tetragonal RuSn2 in I4/mcm, #140, -0.8% biaxial strain in the (100) plane; HSE06 hybrid DFT; frequency of the lowest Γ-point optical mode (negative values denote imaginary frequencies): 87.66 cm-1
triclinic CdGaAlSeS2Te in P1, #1; DFT (PBEsol); V/N: 25.2 Å³/atom
cubic Sc2PdAg in Fm-3m, #225; DFT-LDA; density of states within about 0.2 eV of the Fermi energy: 0.831 states/eV per atom; Fermi velocity averaged over the Fermi surface: 4.600 10⁵ m/s
monoclinic Ca4Sn3As5 in Cm, #8; BEEF-vdW; V/N: 25.9 Å³/atom
monoclinic Ag2Al2TeSe3 in C2, #5; TASK; theoretical band-gap energy: 2.64 eV
β-tellurium trioxide, +0.8% uniaxial strain along [0001]; evGW@r2SCAN; theoretical band-gap energy: 3.95 eV [expt.: unstrained TeO3 (R-3c): optical gap 3.1 eV (at an unstated temperature, by diffuse reflectance)]
diamond cubic tin; rSCAN; density of states within about 0.2 eV of the Fermi energy: 0.032 states/eV per atom
tetragonal LuMgNO in P4/mmm, #123, +2% biaxial strain in the (110) plane; DFT (PBEsol) (remark: doubtful); low-frequency dielectric constant: 64.6
hexagonal ZrAgIn in P6_3/mmc, #194; DFT (PBEsol); incompressibility: 111 GPa
rhombohedral Nb2Si3C5 in R3m, #160; PET-OMAD-S (machine-learned potential); elastic stiffness constant C44: 21.98 GPa; Voigt-Reuss-Hill Poisson ratio ν_VRH: 0.356
AgCuGa2O4 in P-6m2, -1.2% biaxial strain in the (0001) plane; HSE06 hybrid DFT; V/N: 11.3 Å³/atom
trigonal HfSn4S6Se4 in P3m1, #156, -1.5% biaxial strain in the (0001) plane; DSH; theoretical band-gap energy: 1.00 eV
InGa3Sb2As2 in Pmm2; SevenNet-0 (machine-learned potential); V/N: 28.3 Å³/atom
monoclinic Si2Te5 in C2/m, #12; r2SCAN meta-GGA; density of states within about 0.2 eV of the Fermi energy: 0.223 states/eV per atom
ScTi5 in P-62m; r2SCAN meta-GGA; (ρλ)_c: 17.19 10⁻¹⁶ Ω m²
tetragonal AgAl3P2Se2 in P-4m2, #115; DFT (PBEsol) (remark: doubtful); mean clamped-ion dielectric constant: 7.776; mean phonon thermal conductivity κph at a temperature of 300 K: 2.681 W/mK; κL perpendicular to c at 300 K: 3.605 W/mK; c-axis lattice thermal conductivity at 300 K: 0.833 W/mK; lattice thermal conductivity (κxx + κyy + κzz)/3 at 300 K with one isotope per element: 2.703 W/mK; directionally averaged long-wavelength refractive index: 2.788